* ZrSiO<sub>4</sub> in I4<sub>1</sub>/amd: PBEsol lattice constant a 6.618 Å, lattice constant c 5.986 Å, density 4.644 g/cm³, mean distance to the nearest neighbour 1.715 Å, mean distance from Zr to its 8 nearest neighbours 2.197 Å; vs experimental value: a = 6.604, c = 5.978 Å (powder XRD), density 4.7 g/cm³ (α)